Calculated properties

r2SCAN predicts that RhPd [I4_1/amd, tetragonal] has a volume of 14.3 Å³ per atom.

PBEsol predicts that Cs2InSb [P21/m] (+1% uniaxial strain along [010]) has a volume of 47.3 Å³ per atom.

PET-MAD-S 1.6 (machine-learned potential) gives Sr2ZrTiN4 [P4mm, tetragonal] a volume of 15.8 Å³ per atom.

HSE06 predicts that BaPb [P-1, triclinic] has a volume of 38.3 Å³ per atom.

PET-OMat-S (machine-learned potential) predicts that Cd6SSe4Te [P3m1, trigonal] has a volume of 24.0 Å³ per atom.

AM05 predicts that In2AlP3 [Imm2, orthorhombic] has a volume of 23.9 Å³ per atom.

r2SCAN gives ordered AlTe0.5S0.5 [P4/mmm, tetragonal] (remark: doubtful) a volume of 21.5 Å³ per atom.

r2SCAN gives Ga5Al2N7 [Imm2] (Imm2 order with 48% unlike pairs) a volume of 11.1 Å³ per atom.

HSE06+D3 predicts that CBrAs [R3m, rhombohedral] (-0.5% (0001) biaxial strain) has a volume of 33.5 Å³ per atom.

CHGNet 0.3.0 (machine-learned potential) predicts that MgHg2ZnTe4 [P-4m2, tetragonal] (+0.5% [001] uniaxial strain) has a volume of 34.2 Å³ per atom.

rMS-RPBEl predicts that AgPd2Zn [Fm-3m, cubic] (initial space group I4/mmm) has a volume of 15.0 Å³ per atom.

HSE06 predicts that ordered AlP0.2Sb0.8 [I-4, tetragonal] (at a pressure of 4.5 GPa) has a volume of 25.6 Å³ per atom.

PET-OMat-S (machine-learned potential) predicts that scheelite-type ZrGeO4 has a volume of 10.8 Å³ per atom. Experiment gives it a volume of 10.41 Å³/atom (diffraction).

MACE-MPA-0 (machine-learned potential) gives La4Ag3Au [P4/mmm, tetragonal] (at a pressure of 1 GPa) a volume of 27.4 Å³ per atom.

PET-OMat-S (machine-learned potential) gives Ti2Mo8AlNi [P-1, triclinic] a volume of 15.4 Å³ per atom.

HSE06+D3 predicts that CH5NS2 [Pc, monoclinic] (at a pressure of 4 GPa) has a volume of 10.8 Å³ per atom.

PBEsol gives SnTiO3 [R-3c, rhombohedral] a volume of 11.8 Å³ per atom.

SevenNet-l3i5+D3(BJ) (machine-learned potential) predicts that Ca2MnCrF10 [P-1, triclinic] (at a pressure of 6 GPa) has a volume of 12.3 Å³ per atom.

r2SCAN predicts that BaZrIrAl [F-43m, cubic] has a volume of 20.7 Å³ per atom.

PET-OMat-S (machine-learned potential) gives RuCo4NiIn2 [R-3m] a volume of 13.6 Å³ per atom.

LAK gives TiTa2Mo [Immm, orthorhombic] a volume of 18.0 Å³ per atom.

PBEsol gives W5Ni4 [I4/mmm, tetragonal] a volume of 13.3 Å³ per atom.

SevenNet-l3i5+D3(BJ) (machine-learned potential) predicts that ordered Ge0.5Si0.5O2 [Fdd2, orthorhombic] (-1.5% [001] uniaxial strain) has a volume of 15.1 Å³ per atom.

PET-OMAD-S (machine-learned potential) gives Zn7BeSe7Te [P3m1] a volume of 22.4 Å³ per atom.